Within r2SCAN0, CdHg3Te4 (I-42m) (+4.5% shear strain between [001] and [110]) (remark: doubtful) is found to have a calculated E_g^dir of 0.891 eV.
Within mTASK, trigonal Cd3SSeTe (P3m1) is found to have a calculated E_g^dir of 1.526 eV.
trigonal Sn3S2Se4 (P-3m1) (on the lattice of Zr3S2Se4) was studied in HLE17, where its calculated E_g^dir equals 1.228 eV.
MgCu2SiS4 (I-42m) was studied in r²SCAN, where its calculated E_g^dir equals 2.119 eV. In the lab, MgCu2SiS4 (Pmn21) shows a band gap of 3.2 eV (powder, UV/Vis/NIR diffuse reflectance).